First-principles data

Formula; Symmetry; Case; Functional; Remark; Result; expt.
cristobalite-type BPO4; I-4; -; r²SCAN; doubtful; distance from O to its farthest first-shell neighbor 1.527 Å; -
antifluorite Li2Te; Fm-3m; at 3 GPa; PBEsol on HSE06 bands + spin-orbit coupling; -; "mean mobility of electrons over crystal directions at room temperature 193.1 cm² V⁻¹ s⁻¹; μ_p at room temperature (isotropic average) 80.92 cm² V⁻¹ s⁻¹"; -
NaTl-type CdLi; -; -; PBE; -; V/N 19.0 Å³ per atom; -
niobium diphosphide; P6/mmm; -; r²SCAN; -; V/N 14.8 Å³ per atom; -
B1 lead selenide; -; -; r²SCAN; -; effective mass of electrons 0.15 m₀; electron mass = 0.3 m_e (density-of-states)
AuGa2; Fm-3m; -; r²SCAN; -; intrinsic resistivity at 300 K 10.3 μΩ cm; resistivity = 12.9 μΩ cm (293 K, quoted from Jan and Pearson)
Al4SbP3; P-43m; -; PET-MAD-S 1.6+D3(BJ) (machine-learned potential); -; ΔE_mix vs. F-43m AlP and F-43m AlSb 70.89 meV/atom; -
N2TaTi; P-6m2; -; r²SCAN; -; intrinsic resistivity at 300 K 32.8 μΩ cm; -
hexagonal tungsten carbide; -; -; optB88-vdW; -; calculated bandgap energy 0.00 eV; band gap = 0 eV (a metal, no gap)
rutile SnO2; P42/mnm; at 3 GPa; PET-OMAD-S (machine-learned potential); -; "C11 160.7 GPa; C12 250.8 GPa; C13 151.0 GPa; C33 406.6 GPa; C44 89.77 GPa"; "SnO2 (P42/mnm) at ambient pressure: C12 = 177.2 GPa (single crystal), C44 = 103.1 GPa (single crystal, 300 K); SnO2 (cassiterite (rutile structure), P42/mnm) at ambient pressure: C11 = 261.7 GPa (298 K), C13 = 155.5 GPa (298 K), C33 = 449.6 GPa (298 K)"
MoN2Ta; P63/mmc; -; PBEsol; -; heat of formation -0.95 eV per atom; -
rock-salt YSe; Fm-3m; -; r²SCAN; -; bulk elastic modulus 84 GPa; bulk modulus = 82 GPa
AlN3Sc2; P3m1; -; PBEsol; doubtful; hole effective mass (harmonic mean over directions) 2.656 m₀; -
tetragonal yttrium dicarbide; I4/mmm; -; r²SCAN; -; V/N 13.9 Å³ per atom; volume = 13.95 Å³/atom (diffraction)
CSiTa2; Pmm2; -; MACE-MPA-0 (machine-learned potential); -; V/N 14.5 Å³ per atom; -
lithium calcium germanate; I-42m; -; PBEsol; -; "G_VRH 47.30 GPa; isotropic Young's modulus in the Voigt–Reuss–Hill (VRH) scheme 120.5 GPa; C11 217.2 GPa; C12 50.98 GPa; C13 64.92 GPa"; -